Sm2BiO2 (I4/mmm): calculated and measured properties

Lattice constant a. Calculations give 3.902 Å with GGA-PBEsol. Experiment gives 3.953 Å (powder).

Lattice constant c. Calculations give 13.79 Å with GGA-PBEsol. Measurements give 13.51 Å (powder).